Simulation summary

According to HISS, Zr4TiZn(010) surface (Cmmm) (film thickness 12.9 Å) has a work function of 3.69 eV.

At the TASK level, CdZn2SeTe2(100) surface (I-4m2) (film thickness 10.7 Å) shows a valence band maximum below the vacuum level of 5.45 eV.

According to PET-OMAD-S (machine-learned potential), Au2C3S3 (P-1) has a formation energy from the elements of 0.13 eV per atom.

According to PBEsol, Co5NiGa6(010) surface (Cmmm) (film thickness 12.0 Å) has an average distance from each atom to its closest neighbor of 2.424 Å, a geometric slab thickness excluding atomic radii of 10.46 Å and a shortest interatomic contact of 2.364 Å.

According to LDA, ordered Hf0.2Zr0.8Se1.4Te0.6 (P3m1) (remark: doubtful: the average over energy may be far from the value at the Fermi level itself, and can even change the other way) has a DOS within ~0.4 eV of EF of 0.268 states/eV per atom.

At the optB88-vdW level, neutral antisite Sn on the Hf sublattice in HfZr2SnSe8 (P-3m1) (48-atom cell, chemical potentials of the pure elements) (remark: doubtful: it includes the strain energy of another functional's geometry) shows a formation energy E_f of 3.56 eV.

According to LDA, substitutional Li on the Mg site in Mg2RuH4 (Cmcm) (sublattice concentration 1/16) (remark: doubtful: it includes the strain energy of another functional's geometry) has an energy of substitution of 0.93 eV.

At the MACE-MPA-0 (machine-learned potential) level, Te substituting for Se (next to 2 Cu and 3 Sc) in ScCuSe2 (P2/m) (1 in 16) shows an energy of substitution of 0.70 eV.

According to TM, the (100) surface of Mg2Ir2Si (P4/mbm) (12.2 Å film) has a work function of 4.05 eV.

At the HSE06 level, LaBS3(100) surface (P2_1/m) (film thickness 20.1 Å) shows an E_surf of 0.19 J m⁻².

According to r2SCAN+D3(BJ), O substituting for N in Hf2CN (I41/amd) (1 in 8) (remark: doubtful: it includes the strain energy of another functional's geometry) has an energy of substitution of -1.38 eV.

According to SG4, neutral antisite Ti on the Ir sublattice in TiIr4Zn2Ga (P4/mmm) (32-atom cell, chemical potentials of the pure elements) (remark: doubtful: it includes the strain energy of another functional's geometry) has a formation energy E_f of 0.58 eV.

According to TM, NpCl3 (P63/m) has a net magnetization of 1.00 μB per atom.

According to AM05, substitutional Se on the Sb site in Al6PAs4Sb (Pm) (sublattice concentration 1/4) (remark: doubtful: it includes the strain energy of another functional's geometry) has an energy of substitution of -0.71 eV.

At the r²SCAN level, CoCuPt2NiAl5 (Amm2) shows a ρ of 8.953 g/cm³, an average distance from each atom to its closest neighbor of 2.512 Å, an a-axis lattice constant of 3.037 Å, a lattice parameter b of 4.149 Å, a lattice constant c of 20.80 Å and an average distance d_avg from Co to the 8 nearest atoms of 2.515 Å.

According to r²SCAN, AgCuAl (I4mm) has a V/N of 14.3 A^3/atom.

At the HSE06 level, a (001) film of YS (about 11 Å thick, with Gd for the outermost Y) shows a net magnetization of 1.79 μB per atom.

At the PET-OMAD-S (machine-learned potential) level, La2PtSn2 (C2/m) (remark: without LO-TO splitting) shows a top zone-centre optical mode of 164 cm⁻¹.

According to HSE06, the (110) surface of Ge3C2 (Imm2) (11.4 Å film) has a calculated minimum direct band gap of 0.688 eV.

According to r²SCAN, the (111) surface of strontium (Sr) (Im-3m) (film thickness 10.8 Å) has a calculated bandgap of 0.00 eV. Measurements on bulk Sr (Fm-3m) find a band gap of 0 eV (a metal, no gap).

According to r2SCAN+SOC, a neutral I vacancy (site 2 of 2) in Cs2NbClI5 (I4mm) (36-atom supercell) has a DOS within ~0.4 eV of EF of 0.753 states/eV per atom.

At the PET-OMat-S (machine-learned potential) level, Nb4Pd3Pt9 (Cm) shows a bulk modulus B0 of 232 GPa.

According to PET-OMat-S (machine-learned potential), Mo6C2AsP (Amm2) has a highest zone-center phonon frequency of the computed cell of 690.3 cm⁻¹.

At the rVV10 level, a nanosheet of In2SiS2Se (P-1) (1 monolayer) (remark: doubtful) shows an orientationally averaged effective hole mass (harmonic average) of 2.375 m0.

According to r²SCAN, Sr2IrGa2 (C2/m) has a Debye temperature (elastic) of 184.5 K.

According to r²SCAN, Ge substituting for In in Mg2Ni3In3 (P63/mcm) (1 in 12) has an energy of substitution of -0.09 eV.

At the SCAN+rVV10 level, Mg4Pt2AgPd5 (C2/m) shows a DOS within ~0.4 eV of EF of 0.435 states/eV per atom.

According to r²SCAN, the (110) surface of La6Co2N (C2/m) (14.9 Å film) has an E_surf of 0.62 J m⁻².

At the r²SCAN level, Y2Cu6Al(11-20) surface (P-3m1) (film thickness 10.7 Å) shows an E_surf of 1.49 J m⁻².

At the HSE06 level, neutral N in an interstitial position in Co2PtNi (P4/mmm) (32-atom supercell) shows a total magnetic moment per cell of 42.55 μB and a highest spin magnetic moment among all atomic sites of 2.254 μB.

At the v2-sregTM level, WAl12 (Im-3) shows a DOS within ~0.4 eV of EF of 0.337 states/eV per atom.

According to PBEsol+DMFT, substitutional Bi on the Te site (next to 1 Ag and 3 Mn) in NaAgMnTe2 (P3m1) (sublattice concentration 1/12) (remark: not the ground state) has a maximum long-time d-shell magnetic moment in the paramagnetic phase of 4.812 μB and a maximum short-time (τ = 0) d-shell moment of 4.832 μB.